Computed values

Sc3Ag2Zn4 (space group C2/m) was studied in DFT-r2SCAN, where its interband ε2 (0.5 eV) equals 77, its interband ε2 (0.75 eV) equals 51, its interband ε2 (1 eV) equals 26, its interband ε2 (1.25 eV) equals 19, its interband ε2 (1.5 eV) equals 20 and its interband ε2 (2 eV) equals 11.
Within DFT-r2SCAN, Ba3Zn2Ga9 (space group Immm) is found to have an interband ε2 (3 eV) of 14 and an interband ε2 (5 eV) of 4.8.
Within DFT-r2SCAN, Er2Ni2Ga (space group Immm) is found to have a mean Bader charge (Er) of 1.42 e, a mean Bader charge (Ni) of -1.05 e and a mean Bader charge (Ga) of -0.73 e.
Ag3B6O10I (space group Pnma) was studied in DFT-r2SCAN, where its volume equals 13 Å³ per atom. In experiments on it, the volume is 13.04 Å³/atom (293 K, diffraction).
lanthanum tungsten nitride (space group C2/c) was studied in DFT-r2SCAN, where its electrons per atom (filled shells, La 5d) equals 1.3, its band centre from the valence band top (filled shells, La 5d) equals -2.21 eV, its electrons per atom (filled shells, La 4f) equals 0.2, its band centre from the valence band top (filled shells, La 4f) equals -1.17 eV, its electrons per atom (filled shells, W 5d) equals 3.7 and its band centre from the valence band top (filled shells, W 5d) equals -3.37 eV.
lithium titanium pyrophosphate (space group P2_1) was studied in r²SCAN+U, where its Curie Weiss temperature equals -0.14 K.
Within DFT-r2SCAN, YHf (space group P-6m2) is found to have an electrons per atom (filled shells, Y 4d) of 2.2, a band centre from the Fermi level (filled shells, Y 4d) of -1.21 eV, an electrons per atom (filled shells, Hf 5d) of 2.9 and a band centre from the Fermi level (filled shells, Hf 5d) of -1.05 eV.
Within DFT-r2SCAN, Sr2Mg6Au3 (space group P-62m) is found to have a mean Bader basin volume (Sr) of 21.1 Å³, a mean Bader basin volume (Mg) of 14.1 Å³ and a mean Bader basin volume (Au) of 49.8 Å³.